Calculated properties

hybrid DFT (HSE06) predicts that Ti2RuNiAl2 (P-6m2) has a calculated band gap of 0.00 eV. rVV10 predicts that Te4Sb3AsCl4 (Cm) has a bulk modulus of 21 GPa. DFT (r2SCAN) gives Rb2Li2TeSe (Imma) (+1% uniaxial strain along [001]) a volume of 29.9 Å³/atom. DFT (r2SCAN) predicts that LaCo2Sn2B (P4/mmm) (on the lattice of LaCo2Ga2B) has a density of states within about 0.2 eV of the Fermi level of 0.340 states/eV per atom, a spin polarisation near the Fermi level of -37.67 % and a largest spin moment on one atom of 0.821 μB. DFT (r2SCAN) predicts that ilmenite-type nickel titanate (-1.5% uniaxial strain along [0001], other dimensions held) (remark: not the ground state) has a largest spin moment on one atom of 1.649 μB, an energy relative to the unstrained cell of 2.069 meV/atom and a uniaxial stress, positive in tension of -4.443 GPa. As measured, unstrained NiTiO3 (R-3) has an ordered moment of 2.25 μB (powder, for Ni, neutron diffraction). DFT (r2SCAN) predicts that Rh2CuAl (P4/mmm) has a resistivity times mean free path, ρλ (in the basal plane) of 8.729 10⁻¹⁶ Ω m² and a resistivity times mean free path, ρλ (along c) of 7.068 10⁻¹⁶ Ω m². hybrid DFT (HSE06) predicts that MgIrZn2 (I4/mmm) has an elastic Debye temperature of 312.7 K. hybrid DFT (HSE06) predicts that MgCd3S2Se2 (R3m) (+2% biaxial strain in the (0001) plane, other dimensions held) (remark: without LO-TO splitting) has a top optical phonon of 291 cm-1. vdW-DF-cx predicts that VHfS3Se (P3m1) has a calculated band gap of 0.00 eV. SevenNet-l3i5 (machine-learned potential) predicts that LuRu3B (Pm-3m) has a volume of 14.6 Å³/atom. SevenNet-l3i5 (machine-learned potential) gives Gd3RbK2S6 (C2/m) (remark: without LO-TO splitting) a top optical phonon of 257 cm-1. hybrid DFT (HSE06) predicts that Sr2Fe3O5 (Cmmm) (on the lattice of Sr2Cu3O5) (remark: doubtful: it relaxed to a cell whose proportions differ from the given one's by over 8%) has a net moment of 1.20 μB/atom. optB88-vdW predicts that ScInSe3 (P21/m) has a calculated smallest direct gap of 0.916 eV. optB88-vdW predicts that CsRb2Ir3Te6 (Cm) has a hole mass (harmonic mean over directions) of 1.162 m_e. DFT (PBEsol) gives magnesium metasilicate (P21/m) (remark: doubtful: it includes the strain energy of another functional's geometry) an energy of formation of -2.72 eV/atom. In the lab, MgSiO3 (enstatite (α1), Pbca) shows a formation enthalpy of -1550 kJ/mol (298 K). hybrid DFT (HSE06) gives LiAgAl2Se4 (I-4) a calculated band gap of 3.12 eV. PET-MAD-S 1.6 (machine-learned potential) predicts that Sn5SSe4 (C2/m) has an energy of formation of -0.42 eV/atom. r2SCAN+D3(BJ) gives BaO3 (Aea2) a mean electron mass of 1.28 m_e. hybrid DFT (HSE06) predicts that Cs2MgCl4 (I4/mmm) has a volume of 31.9 Å³/atom. Experiment gives Cs2MgCl4 (Pnma) a volume of 34.72 Å³/atom (diffraction). PET-MAD-S 1.6 (machine-learned potential) gives LaSc5N6 (P-3m1) a shear modulus (Hill average) of 140.8 GPa, a Young's modulus (Hill average) of 332.2 GPa, an elastic constant C11 of 351.7 GPa, an elastic constant C12 of 76.02 GPa, an elastic constant C13 of 78.56 GPa and an elastic constant C33 of 389.4 GPa. DFT (PBEsol) predicts that Ni3Pd (I4/mmm) (on the lattice of Pt3Pd) has a net moment of 0.65 μB/atom. Experiment gives unstrained Ni0.75Pd0.25 (alloy, Fm-3m) a saturation moment per atom of 0.59 μB. DFT (PBEsol) predicts that AgCuO2 (Pmmm) has a lattice constant a of 2.838 Å, a lattice constant b of 3.327 Å, a lattice constant c of 5.311 Å, a density of 6.736 g/cm³ and a mean distance to the nearest neighbour of 1.958 Å. vdW-DF2 gives CaAg3Si2 (Cmmm) an energy of formation of 0.06 eV/atom. DFT (PBEsol) gives Al4AsSbBi2 (P2/m) a shear modulus (Hill average) of 22.34 GPa, a Young's modulus (Hill average) of 60.04 GPa, a Poisson's ratio (Hill average) of 0.344, a longitudinal speed of sound in a polycrystal of 3.791 km/s, a transverse speed of sound in a polycrystal of 1.851 km/s and an elastic Debye temperature of 217.7 K. DFT (PBEsol) predicts that Li3YSc2S3Te3 (P31m) (-0.8% biaxial strain in the (10-10) plane) has a volume of 23.8 Å³/atom. r2SCAN+D3(BJ) predicts that HfGe3S2Se6 (Pm) has a density of states within about 0.4 eV of the Fermi level of 0.200 states/eV per atom. vdW-DF-cx gives Hf2ZrTiN4 (Pmmm) a density of states within about 0.2 eV of the Fermi level of 0.354 states/eV per atom. DFT (PBEsol) gives CaNi2LiZn2 (P-3m1) an energy of formation of -0.12 eV/atom. DFT (PBEsol) predicts that AuGaSe2 (P42/m) has a mean electron mass of 0.66 m_e. hybrid DFT (HSE06) gives HfPtAu2 (P4/mmm) an elastic constant C13 of 158.9 GPa, an elastic constant C33 of 174.4 GPa, an elastic constant C44 of 4.19 GPa, a Poisson's ratio (Hill average) of 0.483, a longitudinal speed of sound in a polycrystal of 3.171 km/s and a transverse speed of sound in a polycrystal of 0.568 km/s. hybrid DFT (HSE06) gives TiVGe (P4/nmm) (+2.4% shear strain between [001] and [110]) a density of states within about 0.2 eV of the Fermi level of 0.431 states/eV per atom, an energy relative to the unstrained cell of 2.666 meV/atom and a shear stress of 2.403 GPa. DFT (LDA) predicts that SnMoS4 (Cm) (+1.5% biaxial strain in the (100) plane) has a volume of 19.3 Å³/atom.